{"compound": "VYB4", "space_group": "P6/mmm", "method": "DFT-r2SCAN", "cell volume per atom [Å^3/atom]": 10}
{"compound": "CuHg2CdGaTe5", "space_group": "C2221", "system": "(150) surface", "method": "r2SCAN+rVV10", "surface energy γ [J/m^2]": 0.4}
{"compound": "Pt5Ga3", "space_group": "Cmmm", "system": "(100) surface", "method": "DFT-r2SCAN", "vacuum work function [eV]": 4.5}
{"compound": "GaPdNa6K2", "space_group": "P4/nmm", "method": "DFT-r2SCAN", "E_f [eV per atom]": -0.1}
{"compound": "Ta2HfSb", "space_group": "P42/mmc", "method": "DFT-r2SCAN", "cell volume per atom [Å^3/atom]": 19}
{"compound": "Mg2Fe3Si3N8", "space_group": "C2", "method": "DFT-r2SCAN", "density ρ [g/cm³]": 4.01, "decomposition energy (negative if stable) [meV atom⁻¹]": 87, "cohesive energy per atom [eV per atom]": 5.19, "D(E_F) [per eV per atom]": 0.38}
{"compound": "AlAgTeS", "space_group": "Cc", "method": "DFT-HSE06", "calculated VBM–CBM gap [eV]": 2.4}
{"compound": "V3Nb6O11", "space_group": "P-3m1", "method": "DFT-r2SCAN", "modulus of rigidity [GPa]": 124, "modulus of elasticity in tension [GPa]": 313}
{"compound": "c-boron monoarsenide", "system": "temperature: 300", "method": "DFT-r2SCAN", "r2SCAN-BTE phonon thermal conductivity at 300 K, maximised over all directions [W/m·K]": 1415.01, "κ_L (avg., isotopically pure, 300 K, r2SCAN-BTE) [W/m·K]": 1664.18, "4ph scattering rate Γ_4ph normalised by the total rate for heat-carrying modes at 300 K (BTE with r2SCAN force constants) [%]": 23.9, "phonon mean-free-path at a normalised accumulated thermal conductivity of 0.5 at 300 K (Peierls–Boltzmann equation, r²SCAN) [nm]": 1301.4, "κ_L along a at 300 K (BTE, r2SCAN) [W/m·K]": 1415.01, "phonon thermal conductivity along b at 300 K from r²SCAN Boltzmann transport calculations [W/m·K]": 1415.01, "experiment": "thermal conductivity 2400 W/(m K) (295 K, nanosecond TDTR with no transducer)"}
{"compound": "Pa2PbC", "space_group": "P63/mmc", "method": "DFT-r2SCAN", "E_f [eV per atom]": -0.4}
{"compound": "CdTlAsSe3(0 1 1) surface", "space_group": "Pmn21", "method": "r2SCAN+rVV10", "remark": "may be polar", "surface energy γ [J/m^2]": 0.4}
{"compound": "Cs2Mg2(SO4)3", "space_group": "P213", "method": "DFT-HSE06", "static dielectric constant κ": 7}
{"compound": "ZrO2", "space_group": "Pca21", "method": "DFT-r2SCAN", "remark": "with a line 67% as strong at 287 cm⁻¹", "position of the strongest Raman peak between 120 and 400 cm⁻¹ [1/cm]": 122}
{"compound": "MoZr6Te2", "space_group": "P-62m", "method": "r2SCAN+rVV10", "E_f [eV per atom]": -0.5}
{"compound": "GaInCdGeN4", "space_group": "Pc", "method": "r2SCANh", "high-frequency dielectric constant": 5.86, "frequency of the highest optical mode at the Γ point (LO–TO splitting included) [1/cm]": 784}
{"compound": "Sr7BaSi4O16", "space_group": "P1", "method": "DFT-r2SCAN", "density ρ [g/cm³]": 4.68, "decomposition energy (negative if stable) [meV atom⁻¹]": 5, "cohesive energy per atom [eV per atom]": 6.10}
{"compound": "Sn2Zn4SeS3Cl8", "space_group": "Pm", "method": "r2SCAN+rVV10", "calculated E_P at the smallest direct gap [eV]": 0.00}
{"compound": "V5SiC2", "space_group": "I4/mcm", "method": "DFT-r2SCAN", "lowest principal value of ρ_e-ph at 300 K from r2SCAN with any correction for spin-orbit interaction [μΩ cm]": 20.56}
{"compound": "La4GeI5", "space_group": "C2/m", "method": "r2SCAN+rVV10", "magnetization M [Bohr magnetons per atom]": 0.0}
{"compound": "TaMgBaN3", "space_group": "Cmcm", "system": "temperature: 300", "method": "Boltzmann equation in PET-MAD, on a structure that the potential relaxed and DFT didn't", "Tr(κ_L)/3 at 300 K (BTE, ML interatomic potential) [W/m·K]": 11.98, "lattice thermal conductivity along the most conductive direction at 300 K from the Boltzmann transport equation with a machine-learned potential [W/m·K]": 15.22, "lattice thermal conductivity along the least conductive direction at 300 K (BTE, machine-learned potential) [W/m·K]": 9.70, "κ_ph anisotropy ratio (max/min, 300 K, MLFF + BTE)": 1.57, "direction-averaged LTC in the isotopically pure limit at 300 K (MLP-based phonon BTE) [W/m·K]": 12.08, "average phonon broadening relative to mode frequency at 300 K from the BTE with a machine-learning force field [%]": 1.36}
{"compound": "TaO2 (tantalum(IV) oxide)", "space_group": "I41/amd", "method": "G₀W₀@r2SCAN", "Fermi-level band narrowing in r2SCAN-based single-shot GW [%]": -2, "G0W0 occupied bandwidth (r2SCAN starting point) [eV]": 1.58, "G0W0 quasiparticle weight at the Fermi level (r2SCAN starting point)": 0.68}
{"compound": "Sr2AlTaN4", "space_group": "I-4", "method": "DFT-HSE06", "static dielectric constant κ": 14}
{"compound": "Bi3NaS5", "space_group": "C2/m", "method": "r2SCAN+rVV10", "magnetization M [Bohr magnetons per atom]": 0.0}
{"compound": "Fe2BaSb2(1 0 3) surface", "space_group": "I4/mmm", "method": "DFT-r2SCAN", "vacuum work function [eV]": 3.8}